Computed values

When orthorhombic NTi2Zr (Cmmm) is calculated with r²SCAN, the ΔEf is -1.11 eV per atom. We ran r2SCANh on La3Ga5O12 (Ia-3d) and found that its optical dielectric constant is 3.81, its lowest optical phonon frequency ω_opt(Γ) is 84 1/cm and its highest phonon frequency at Γ with the non-analytical term correction is 713 1/cm. When monoclinic FeLi4Ni3O16P4 (Pm) is calculated with r2SCAN+U, the cell volume per atom is 9.9 Å3/atom. We ran ensemble Monte Carlo (on r2SCAN's valleys corrected by HSE06, with an input set by hand) on cubic CdMg3Se4 (P-43m) (bands: hse06, direction: fastest, kelvin: 300, field: 100, length: 50, screening: 0.131) (remark: with an input chosen by hand) and found that its electron v_avg from x = 0 to 50 nm under an applied field of 100 kV/cm is 1.45 10⁷ cm/s and its MC-simulated electron mobility μn along the applied field is 220 cm² V⁻¹ s⁻¹. When hexagonal LaNbSi3 (P63/mmc) is calculated with r²SCAN, the ΔEf is -0.68 eV per atom. We ran Boltzmann equation in r2SCAN on CuZn2AlS4 (I-42m) and found that its κL,max/κL,min at 300 K (r2SCAN, BTE) is 1.01, its 300 K lattice thermal conductivity (LTC) in the lowest-κ direction from r2SCAN Boltzmann transport calculations is 12.13 W m⁻¹ K⁻¹, its average frequency-normalised phonon broadening at 300 K at the r2SCAN level is 2.4 % and its isotropic average of the lattice thermal conductivity tensor at 300 K (Boltzmann transport, r2SCAN meta-GGA) is 12.18 W m⁻¹ K⁻¹. When orthorhombic CrCuO6Te (Pnn2) (temperature: 300) is calculated with r2SCAN+U (remark: without scattering by electrons or spins), the lattice thermal conductivity along the most conductive direction at 300 K (BTE, r2SCAN+U) is 19.32 W m⁻¹ K⁻¹, the κl,avg (300 K, isotopically pure, BTE, r²SCAN+U) is 17.98 W m⁻¹ K⁻¹, the lattice thermal conductivity along the a axis at 300 K from the Boltzmann transport equation with r2SCAN+U is 16.24 W m⁻¹ K⁻¹, the κ_lat,b (300 K, BTE, r²SCAN+U) is 17.36 W m⁻¹ K⁻¹ and the phonon thermal conductivity in the c direction at 300 K from the BTE with r2SCAN+U force constants is 19.32 W m⁻¹ K⁻¹. When natisite-type lithium titanium silicate is calculated with AMSET without the carriers' screening of phonons (r2SCAN's bands fitted to HSE06's, with spin-orbit coupling), the μp at 300 K from AMSET is 3 cm² V⁻¹ s⁻¹, the AMSET power factor S²σ at optimal hole doping at 300 K is 0.7 μW/(cm K²), the S (AMSET, p = 10¹⁹ cm⁻³, T = 300 K) is 302 uV/K, the figure of merit zT at 300 K and optimal hole doping, using an assumed value of κl is 0.02, the hole mobility μh at 300 K along the second-highest-mobility axis (AMSET) is 3 cm² V⁻¹ s⁻¹ and the polar optical phonon scattering rate of holes in the pure crystal at 300 K is 414.6 per ps. We ran r²SCAN on orthorhombic Ba2Bi3In2 (Cmcm) and found that its ΔEf is -0.65 eV per atom. In experiments on Na2O (Fm-3m), the volume is 14.25 Å³/atom (diffraction). When cubic sodium oxide (Fm-3m) is calculated with r2SCANh, the cell volume per atom is 13.7 Å3/atom. We ran r²SCAN on monoclinic boron carbide (Cm) and found that its r2SCAN electronic dielectric constant is 6.78. When hexagonal GaSb3Zr5 (P63/mcm) is calculated with the Boltzmann equation for a metal (on r2SCAN's electron-phonon coupling, with PBEsol's spin-orbit correction), the electronic mean free path ℓ at T = 300 K from r²SCAN, with any spin–orbit coupling correction included is 7.7 nm, the intrinsic (phonon-limited) resistivity ρe-ph at T = 300 K (r²SCAN plus SOC correction, if any) is 61.11 μΩ cm, the ρ(300 K) for 8 nm × 8 nm wire (r2SCAN, SOC-corrected where applicable) is 89.3 μΩ cm, the electron momentum relaxation time at 300 K (Drude model) is 19.4 fs, the ρ_max/ρ_min over directions (r2SCAN, SOC-corrected where applicable) is 1.22 and the ρph(300 K) along the best-conducting direction (r2SCAN, SOC-corrected where applicable) is 53.69 μΩ cm. When AlSiTe3 (P-31m) is calculated with ensemble Monte Carlo (on r2SCAN's valleys corrected by HSE06) (remark: with couplings borrowed from higher states), the drop in electron drift velocity from its peak to its value at twice the peak field is 11 %, the peak electron drift velocity is 0.66 10⁷ cm/s, the electric field to reach 90% of the maximum electron drift velocity is 65 kV/cm, the MC-simulated electron mobility μn along the applied field is 140 cm² V⁻¹ s⁻¹, the average carrier energy for electrons under a 100 kV/cm applied field is 0.129 eV and the electron v_avg from x = 0 to 50 nm under an applied field of 100 kV/cm is 0.72 10⁷ cm/s. We ran r²SCAN on BaSrDy4O8 (Pmc21) and found that its incompressibility is 126 GPa. We ran r2SCAN+rVV10, at 300 K with vibrations on tetragonal CdSe5Zn4 (I-4) and found that its vibrationally corrected r²SCAN volume at 300 K is 23.66 Å3/atom. When orthorhombic CuLaRh (Imma) (gap: HSE06) is calculated with r2SCAN, with independent particles, the thickness giving an optical density (OD) of 3 at a wavelength of 193 nm is 52 nm, the film refractive index at 193 nm is 0.97 and the imaginary refractive index k of the film at 193 nm is 2.19. We ran DD-RSH-CAM with spin-orbit coupling on cubic Mg3S4Zn (P-43m) and found that its calculated minimum direct energy gap less the fundamental gap with the dielectric-dependent range-separated hybrid DD-RSH-CAM is 0.00 eV. We ran GGA-PBEsol on the (10-12) facet of zirconium carbosulfide MAX phase and found that its electron work function is 3.20 eV. We ran r²SCAN on monoclinic CdCu2S2SiTe2 (C2) and found that its r2SCAN phonon thermal conductivity in the a direction at 300 K from Boltzmann transport theory is 3.59 W m⁻¹ K⁻¹, its κph(300 K) parallel to b from the Peierls–Boltzmann equation at the r²SCAN level is 3.90 W m⁻¹ K⁻¹, its c-axis κ_lat at 300 K from first-principles Boltzmann transport (r²SCAN) is 3.86 W m⁻¹ K⁻¹, its phonon mean free path at 50% cumulative lattice thermal conductivity at 300 K (BTE, r2SCAN) is 137.2 nm, its directionally averaged lattice thermal conductivity κl at 300 K for a monoisotopic composition (Peierls–Boltzmann equation, r2SCAN) is 3.80 W m⁻¹ K⁻¹ and its four-phonon contribution to the total scattering rate of heat-carrying phonons at 300 K (BTE, r2SCAN) is 13.3 %. We ran r²SCAN on the (20-21) facet of hexagonal PdSmZn (P-62m) and found that its surface energy σ is 1.17 J m⁻². When triclinic Hf3O8Sn (P1) is calculated with r²SCAN, the electron effective mass m* is 1.28 m_0. When Ti2VO4 (Fdd2) is calculated with Boltzmann equation in r2SCAN+U, the proportion of κ_lat due to intermode phonon tunnelling at 300 K (Boltzmann transport, r²SCAN+U) is 4.47 % and the mean relative phonon linewidth at 300 K (BTE, r2SCAN+U) is 1.33 %. We ran r²SCAN on YNiGe2 (Cmcm) and found that its magnetic moment is 0.00 Bohr magnetons per atom. We ran r2SCAN+rVV10 on triclinic C4I15La10 (P-1) and found that its cell volume per atom is 35.6 Å3/atom.